Formula  Space group  Case  measured  Theory  Remark  Computed band gap [eV]
HgPdO2  Pmna  on the lattice of CdPdO2  -  DFT-PBE  doubtful: the gap is so narrow that the bands may be crossed or inverted  0.13
ordered Sn0.25Si0.25Ge0.5  No. 115  -2% uniaxial strain along [100]  -  DFT (LDA)  -  0.00
ordered Ge0.75Si0.25  No. 156  -  -  PBE0  -  1.24
ordered PbS0.2Te0.8  No. 139  -  -  DFT-r2SCAN  -  0.56
AlMn3  No. 139  -  -  DFT-PBE  -  0.00
W2NiLi2O8  No. 2  -1.5% biaxial strain in the (010) plane  -  DFT-HSE06  -  4.04
CdSe  Fm-3m  -  CdSe (phase not stated): band gap 1.74 eV (bulk material)  DFT-PBE  -  0.00
PbPdAg2O4  No. 119  -  -  DFT-PBEsol  -  0.00
ordered Sn0.5Ge0.25Si0.25  No. 115  +1% biaxial strain in the (001) plane, other dimensions held  -  PBE+D3(BJ)  -  0.00
β′-ZnAg  -  -0.5% uniaxial strain along [111]  unstrained ZnAg (phase not stated): band gap 0 eV (metallic, no gap)  WC  -  0.00
InAgTi2  No. 99  +1% uniaxial strain along [100]  -  DFT-PBEsol  -  0.00
scheelite-type YVO4  I41/a  -  YVO4 (I41/amd): band gap 3.7 eV (phosphor host, Eu activated)  DFT-r2SCAN  -  3.08
Cu4Ag2Ni  No. 107  at 4 GPa  -  vdW-DF-cx  -  0.00
rhombohedral InSe  -  -  band gap 1.25 eV (γ, single crystal, 298 K, PL peak energy, exfoliated multilayer flake about 20 nm thick, photoluminescence)  PBE+D3(BJ)  -  0.28
ScNaF4  No. 174  +2% biaxial strain in the (11-20) plane  -  DFT (LDA)  -  5.85
VTi3O8  No. 12  +0.75% biaxial strain in the (100) plane  -  PW91+U  -  1.23
AlN  No. 216  +2% uniaxial strain along [001], other dimensions held  unstrained AlN (zincblende, F-43m): band gap 5.34 eV  GW (G0W0@PBE)  -  4.52
lautite (CuAsS)  Pnma  +1% biaxial strain in the (010) plane, other dimensions held  -  DFT-r2SCAN  doubtful: the gap is so narrow that the bands may be crossed or inverted  0.04
ZnCaO2  No. 156  -  -  GW (G0W0@PBEsol)  -  3.04
Sn3TiS7Se  -  two-dimensional crystal  -  r2SCAN+SOC  -  0.78
hexagonal GeSb4Te7  P-3m1  +2% biaxial strain in the (0001) plane, other dimensions held  GeSb4Te7 (amorphous): optical gap 0.5 eV (film, optical transmission)  HSE06@PBE  doubtful: the step to a band edge, which was taken from another method's bands, may not hold here  0.31
SnZrSe4  No. 164  +2.4% biaxial strain in the (0001) plane  -  DFT (LDA)  doubtful: the gap is so narrow that the bands may be crossed or inverted  0.11
In2Ni3Sb2  No. 12  -  -  LAK  -  0.00
ScPb2NbO6  Pmm2  -0.8% uniaxial strain along [010]  unstrained ScPb2NbO6 (alloy, Pm-3m): band gap 3.2 eV (optical absorption edge)  HSE03  -  3.22
Mo5Ge3  No. 140  -0.8% biaxial strain in the (001) plane  unstrained Mo5Ge3 (I4/mcm): band gap 0 eV (metallic, no gap)  DFT-PBE  -  0.00
Ti7SiC8  No. 156  -  -  rev-vdW-DF2  -  0.00
HfSnO3  No. 148  -3% biaxial strain in the (0001) plane  -  PBE0@PBE  -  3.53
Rb2HI  No. 123  at 1 GPa  -  PBE0@PBE  -  4.44
TaScCl8  No. 3  -  -  HSE03  -  2.88
Ta2O5  No. 139  at 10 GPa  Ta2O5 (phase not stated): band gap 4.0 eV (n-type)  DFT-PBEsol  -  1.84
NaCl  No. 186  on the lattice of AgCl  unstrained NaCl (phase not stated): band gap 9.0 eV (84 K)  DFT (LDA)  -  4.68
ordered Ga0.25Al0.75N  No. 6  +1.5% biaxial strain in the (001) plane  Ga0.25Al0.75N (alloy, wurtzite, P63mc): band gap 5.25 eV (film, 300 K, deep-UV photoluminescence)  HSE06@PBE  -  4.68